Computed values

## HfTa2MoC4 in R3m
rVV10 results
N(E) within ~0.2 eV of EF: 0.319 states/eV per atom

## InGaSSe, 2D form
DFT-r2SCAN results
unit-cell parameter a: 3.804 angstrom
b: 19.85 angstrom
average distance from each atom to its closest neighbor: 2.449 angstrom
vertical distance between the top and bottom atoms: 5.169 angstrom
shortest S–neighbor distance in the first coordination shell: 2.355 angstrom
longest S bond length in the first coordination shell: 2.558 angstrom

## Nb3Co8Al in R3m
PET-OMat-S (machine-learned potential) results
formation energy from the elements: -0.2 eV atom⁻¹

## BeZnS2 in P3m1
optB88-vdW results
formation energy from the elements: -1.0 eV atom⁻¹

## wurtzite GaP in P6_3mc
DFT-PBEsol results
G_Hill: 52.31 GPa
Young's modulus (Voigt–Reuss–Hill average): 130.2 GPa
second-order elastic constant C11: 161.4 GPa
second-order elastic constant C12: 53.93 GPa
second-order elastic constant C13: 36.40 GPa
measured: GaP (F-43m): shear modulus = 56.5 GPa, Young's modulus = 140 GPa

## InGaAl2AsP2Sb in Pm, [001]–[010] shear strain: +2.25%
DFT-PBEsol results
remark: doubtful: the gap is so narrow that the bands may be inverted
orientationally averaged effective hole mass (harmonic average): 0.159 mₑ

## BiAsSe2Te, sheet
SCAN results
remark: doubtful
ionization potential: 6.0 eV

## Sr6GaP5 in P63/mcm
HSE06@PBE results
computed E_gap: 1.4 eV

## Mg14VGa in Amm2
DFT-PBEsol results
magnetic moment: 0.2 Bohr magnetons per atom

## HgS in P6_3mc
PET-OMat-S (machine-learned potential) results
volume: 27 Å³/atom
measured: HgS (F-43m): volume = 25.05 Å³/atom (diffraction)

## NbMo in Cmmm, -1.5% equibiaxial strain in (100)
DFT-PBEsol results
volume: 16 Å³/atom

## AlBP2 in P3m1
DFT-HSE06 results
computed minimum vertical band gap: 2.073 eV